formula	symmetry	case	theory	result	measured
A15 V3Pt	-	-	vdW-DF-cx	density of states within about 0.4 eV of the Fermi energy 1.237 states/eV per atom	-
orthorhombic TiWGe4	F222	-	BEEF-vdW	density of states within about 0.2 eV of the Fermi energy 0.409 states/eV per atom	-
low cristobalite (silica)	-	-	HSE06	cell volume per atom 15.2 Å³ per atom	volume 14.36 Å³/atom (301 K, diffraction)
Ca3MnN3	Cmcm	O substituting for N (5-fold site), 1 in 12	PBEsol	substitutional energy -2.61 eV	-